With r²SCAN+rVV10, we obtain for a (111)-oriented orthorhombic Hf2CuGe4 surface (space group Cmcm) a surface energy of 1.77 J/m².
Calculations on the (10-1) surface of beta-Ca2SiO4 (space group P21/c) with r²SCAN yield an ionisation energy of 6.10 eV.
With r²SCAN, we obtain for CaGeO3 wollastonite (space group P-1) a V/N of 14.5 Å3/atom. Experimentally, it has a volume of 14.31 Å³/atom (diffraction).
Calculations on orthorhombic BaLaGaO4 (space group Cmc2_1) with r²SCAN with the gap of HSE06, with independent particles yield a n_max at 450 nm of 2.09.
Calculations on the (011) surface of K2PtSe2 (space group Immm) with r²SCAN+rVV10 yield an ionisation energy of 3.37 eV.
Calculations on the (010) surface of SnSiO3 (space group P2/c) with r²SCAN+rVV10 yield a surface energy of 0.77 J/m².
Calculations on orthorhombic TlDy3Te2 (space group Immm) with r²SCAN yield a bulk modulus K of 61 GPa.
With isotropic Eliashberg theory in r²SCAN, we obtain for cubic CaHfPt2 (space group Fm-3m) an isotropic Eliashberg T_c (r2SCAN) of 1.3 K.
With r²SCAN+rVV10, we obtain for CuInSnS4 thiospinel (space group Imma) a r2SCAN phonon thermal conductivity in the a direction at 300 K from Boltzmann transport theory of 5.47 W/m·K, a κ_lat,b (300 K, BTE, r2SCAN) of 4.32 W/m·K, a lattice thermal conductivity κ_L in the c direction at 300 K from the phonon BTE with the r2SCAN functional of 5.14 W/m·K, a mean free path above which phonons carry half of the heat at 300 K (Boltzmann transport, r²SCAN) of 98.9 nm, an isotropic average of the lattice thermal conductivity tensor at 300 K without isotopic disorder (phonon Boltzmann equation, r2SCAN meta-GGA) of 5.00 W/m·K and a four-phonon scattering fraction for heat-carrying modes at 300 K from the Boltzmann transport equation with r2SCAN of 10.5 %.
With r²SCAN, we obtain for orthorhombic TmCrB4 (space group Pbam) a bulk modulus K of 212 GPa.
Calculations on trigonal MgZn4O5 (space group P3m1) with r²SCAN yield a bulk modulus K of 145 GPa.
Calculations on Nd6RuO12 (space group R-3) with r²SCAN (remark: 4f moments left out; the magnetic order is undecided) yield a maximum on-site magnetic moment of 1.10 μ_B, a saturation magnetic polarisation J_s of 0.08 T and a lowest energy among non-FM spin configurations, referenced to FM of 1 meV per magnetic atom.